[LDA] TaNbS4 [P-6m2] (remark: doubtful: it includes the strain energy of another functional's geometry): formation energy = -1.21 eV per atom
[PBEsol] Ba2O6SnZr [P4/mmm, No. 123], P4/mmm ordering, 67% unlike pairs: volume = 14.3 Å³ per atom
[PBE] HgNb2 [P63/mmc], on the lattice of MgNb2: density of states within about 0.2 eV of the Fermi level = 0.566 states/eV per atom
[MACE-MPA-0 (machine-learned potential)] O4SiSn [C2, No. 5] (remark: without LO-TO splitting): highest zone-center phonon = 1107 cm⁻¹
[PET-OMat-S (machine-learned potential)] Au2CuNi3Sn6 [P-3m1, No. 164]: shear modulus (Hill average) = 36.97 GPa, Young's modulus (Hill average) = 97.82 GPa, elastic constant C11 = 128.6 GPa, elastic constant C12 = 74.10 GPa, elastic constant C13 = 65.76 GPa, elastic constant C33 = 163.4 GPa
[r2SCAN+rVV10] PbSSeSn [Amm2, No. 38] (remark: doubtful: it includes the strain energy of another functional's geometry): formation energy = -0.56 eV per atom
[LDA] Mo3ReSe8 [Imm2, No. 44] (remark: doubtful: it includes the strain energy of another functional's geometry): formation energy = -0.57 eV per atom
[PET-OMAD-S (machine-learned potential)] rutile tin dioxide [P4_2/mnm, No. 136]: volume = 12.2 Å³ per atom; vs measured: volume = 11.92 Å³/atom (diffraction)
[r2SCAN] ferroelectric LiTaO3 [R3c] (remark: doubtful: the cell isn't fully relaxed): computed smallest direct gap = 4.315 eV; vs measured: smallest direct gap = 4.9 eV (298 K)
[PBEsol] CrFePdPt [Pmm2, No. 25]: volume = 13.4 Å³ per atom
[PBEsol] Ni3Au3Sn2 [Pm], -0.5% biaxial strain in the (001) plane: longest distance from Sn to its first shell of neighbours = 3.113 Å, strain normal to the (001) plane = 0.851 %
[optB88-vdW] zinc-blende SnC [F-43m]: electron effective mass = 0.10 electron masses
[PET-OMAD-S (machine-learned potential)] GeIrPtSi [Pm, No. 6] (remark: without LO-TO splitting): highest zone-center phonon = 399 cm⁻¹
[PBEsol] Gd2AuSn4 [P-4m2], -1.2% uniaxial strain along [100]: lattice constant c = 9.006 Å, density = 9.205 g/cm³, mean distance to the nearest neighbour = 2.943 Å, shortest distance from Gd to its first shell of neighbours = 2.979 Å, longest distance from Gd to its first shell of neighbours = 3.701 Å, mean transverse strain = 0.448 %
[r2SCAN] AlGaP2 [P3m1, No. 156]: formation energy = -0.63 eV per atom
[PBEsol] C2Si2SnTi [P3m1, No. 156], at a pressure of 8 GPa: change in volume = -4.937 %
[HSE06@PBE] F4NaP [Cmcm, No. 63], constrained to the NaBF4 lattice: computed band gap = 4.48 eV
[PBEsol+D3] SeTe5Zn6 [P-3m1, No. 164] (remark: doubtful: it includes the strain energy of another functional's geometry): formation energy = -0.20 eV per atom
[PBEsol] GeO2 (germania) [C222_1, No. 20]: computed smallest direct gap = 3.541 eV; vs measured: GeO2 (rutile, P42/mnm): optical gap = 5.35 eV (direct-allowed transition)
[LDA] Ba2O6SnTi [P4/mmm, No. 123], -3% (110) biaxial strain, out-of-plane dimension fixed: mean in-plane stress, positive in tension = -15.38 GPa
[PBEsol] Cd3S2Se [Cm, No. 8]: formation energy = -0.59 eV per atom
[PBEsol] NTiW [P3m1, No. 156]: elastic constant C13 = 191.9 GPa, elastic constant C33 = 467.1 GPa, elastic constant C44 = 126.5 GPa, Drude plasma energy (mean over directions) = 5.436 eV, Drude plasma energy (in the basal plane) = 5.295 eV, Drude plasma energy (along c) = 5.708 eV
[LDA] CuInPb2 [P4/mmm, No. 123]: density of states within about 0.2 eV of the Fermi level = 0.398 states/eV per atom, mean Fermi velocity = 10.03 10⁵ m/s
[GW (G0W0 from PBEsol)] Al3As4Ga [P-43m, No. 215], (111) biaxial strain, ε = -0.75%: computed band gap = 1.79 eV; vs measured: unstrained Ga0.25Al0.75As (alloy, F-43m): band gap = 2.0 eV (300 K, indirect, Schottky barrier photoresponse)
[r2SCAN+D3(BJ)] CuF2 [Pbca], +1% uniaxial strain along [100] (remark: doubtful): lattice constant c = 5.454 Å
[r2SCAN] beta-silicon nitride [P6_3/m, No. 176], at a pressure of 15 GPa (remark: without LO-TO splitting): highest zone-center phonon = 1135 cm⁻¹; vs measured: Si3N4 (P63/m) at ambient pressure: highest zone-centre phonon = 1047 cm⁻¹ (Raman)
[PBEsol] Ba2MnCoO6 [P4/mmm]: lattice constant a = 3.838 Å, lattice constant c = 7.931 Å, density = 6.885 g/cm³, mean distance to the nearest neighbour = 2.073 Å
[CHGNet 0.3.0 (machine-learned potential)] AlGa6Sb7 [Imm2, No. 44]: volume = 29.9 Å³ per atom
[PBEsol] CaTiO3 (calcium titanate) [P4mm, No. 99], constrained to the PbTiO3 lattice (remark: doubtful): electron effective mass = 0.73 electron masses
[PBE] Br4CdZn, ultrathin sheet: ionization energy = 7.15 eV
[r2SCAN] LaYH6O6 [P-6], +1.2% biaxial strain in the (0001) plane: lattice constant a = 6.490 Å, lattice constant c = 3.645 Å, density = 4.120 g/cm³, mean distance to the nearest neighbour = 1.185 Å, shortest distance from La to its first shell of neighbours = 2.548 Å, longest distance from La to its first shell of neighbours = 2.568 Å
[LDA] CuCrTe2 [P-4m2], +2% uniaxial strain along [100], other dimensions held: magnetic moment = 0.75 μB per atom